Simulation summary

According to DFT (PBEsol), AgPd3 [No. 166] has a volume per atom of 15.0 Å³ per atom.

At the r2SCAN+rVV10 level, BrFGe [No. 31] shows a mass density of 4.406 g cm⁻³, a mean distance to the closest neighbouring atom of 2.116 angstrom, a lattice constant a of 3.872 angstrom, a b-axis lattice constant of 7.883 angstrom, a length of lattice vector c of 4.236 angstrom and a first-shell ⟨d⟩ at the F site of 1.844 angstrom.

According to r2SCAN meta-GGA, FeGaMnNi [No. 216] has a volume per atom of 11.7 Å³ per atom.

At the rMS-RPBEl level, Ni2Te [No. 63] (+0.5% equibiaxial strain in (010)) shows a theoretical bandgap energy of 0.00 eV.

At the r2SCAN meta-GGA level, O4Sc4SiSn [No. 65] shows an average distance d_avg from Si to the 20 nearest atoms of 3.534 angstrom.

According to r2SCAN meta-GGA, BaSr3Te4 [P4/mmm] has a mh* (harmonic average over directions) of 0.396 m₀.

According to DFT (PBEsol), AcCsSeTe [No. 160] (under uniaxial strain of -1% in the [11-20] direction) has a lowest ω_opt(Γ) (< 0 if imaginary) of 46.97 cm-1, an ε∞ (isotropic average) of 5.564 and a long-wavelength index of refraction (isotropic average) of 2.359.

At the r2SCAN+D3(BJ)-ATM level, HfSe2 [P21/c] shows a volume per atom of 22.9 Å³ per atom.

According to PBEsol+D3(BJ)+SOC, CaCu2AlS4 [I-42m] has a theoretical bandgap energy of 0.00 eV.

At the r2SCAN meta-GGA level, Cu2Ga2STe3 [No. 5] (+3.6% shear, axes [100] and [010]) (remark: without LO-TO splitting) shows a highest-frequency Γ mode without LO–TO splitting of 308 cm-1.

At the TPSS level, NbRuTa2 [No. 225] shows a volume per atom of 16.6 Å³ per atom.

At the r2SCAN meta-GGA level, AlBiCa2O6 [No. 146] shows a volume per atom of 12.8 Å³ per atom.

At the r2SCAN meta-GGA level, In2Ga3N5 [Imm2] shows a me* of 0.10 m₀.

According to DD-RSH-CAM, MgO3Zn2 [No. 119] (at a pressure of 2 GPa) has a theoretical direct gap Eg,dir of 4.749 eV. Experiment gives MgO3Zn2 (alloy, P63mc) a band gap of 3.99 eV (film, optical transmission).

At the GW (G0W0@HSE06) level, AlAs3Ga3P [No. 25] shows a theoretical direct gap Eg,dir of 2.144 eV.

According to BLYP+D3(BJ)-ATM, BeTe4Zn3 [No. 215] (+1.5% equibiaxial strain in (001)) has a lowest ω_opt(Γ) (< 0 if imaginary) of 52.93 cm-1, an ε∞ (isotropic average) of 8.421, a long-wavelength index of refraction (isotropic average) of 2.902 and an optical birefringence (extraordinary minus ordinary) of -0.035.

According to SevenNet-l3i5 (machine-learned potential), BeHg6Se5Te2 [R3m] has a compression modulus of 42 GPa.

According to r2SCAN meta-GGA, HfMoNb2O6 [No. 146] (remark: without LO-TO splitting) has a highest-frequency Γ mode without LO–TO splitting of 624 cm-1.

At the DFT (PBEsol) level, HgInPTe [No. 160] (+1.5% equibiaxial strain in (10-10)) shows a density of states within about 0.2 eV of the Fermi energy of 0.040 states/eV per atom, a strain energy of 3.653 meV per atom and a ⟨σ∥⟩ (tension positive) of 1.313 GPa.

According to HSE06 hybrid DFT, Cd3Mg2Te5 [No. 44] (remark: doubtful: it includes the strain energy of another functional's geometry) has a formation energy per atom of -0.78 eV per atom.

At the r2SCAN meta-GGA level, Mg2STe [No. 8] shows an ε∞ (isotropic average) of 4.517 and a long-wavelength index of refraction (isotropic average) of 2.125.

At the mBEEF level, Cd2Hg2Se5Zn [No. 160] shows a theoretical direct gap Eg,dir of 0.182 eV.

According to r2SCAN+D4, Cd2Hg4SSe5 [No. 8] has a volume per atom of 28.4 Å³ per atom.

At the r2SCAN+D3(BJ) level, PtS6SnZr [No. 8] shows a volume per atom of 21.4 Å³ per atom.

According to r2SCAN meta-GGA, C3NbTa4W [No. 156] has a resistivity ρ at 300 K of 16.7 uOhm cm.

According to r2SCAN meta-GGA, NTaV [No. 164] (cell parameters taken from TaNbN) has a phonon resistivity ρph perpendicular to c at T = 300 K of 41.83 uOhm cm, a phonon contribution to the c-axis resistivity at 300 K of 42.41 uOhm cm, an electron-phonon interaction constant lambda of 0.700 and a conduction-electron mean free path at 300 K of 2.909 nm.

According to HSE06 hybrid DFT, AlAs6In5 [No. 162] has a theoretical bandgap energy of 0.00 eV.

At the LDA+U+SOC level, GaNd2Ni2 [No. 71] shows a density of states within about 0.2 eV of the Fermi energy of 0.755 states/eV per atom, a highest spin magnetic moment among all atomic sites of 2.853 μ_B and a max. abs. orbital moment on a single atom of 4.088 μ_B.

At the PET-MAD-S 1.6+D3(BJ) (machine-learned potential) level, Br6ThZn [No. 12] shows a volume per atom of 31.9 Å³ per atom.

According to B1WC, yttrium oxyfluoride (YOF) [No. 216] (cell parameters taken from LaOF) (remark: without LO-TO splitting) has a highest-frequency Γ mode without LO–TO splitting of 323 cm-1.

According to r2SCAN+rVV10, Br3Cl3RbScZn [No. 1] has a ΔH_mix relative to RbScZnBr6 (P312) and RbScZnCl6 (P312) of -1.942 meV per atom.

According to DFT (PBEsol), Al5As2Sb3 [No. 119] has a me* of 0.13 m₀.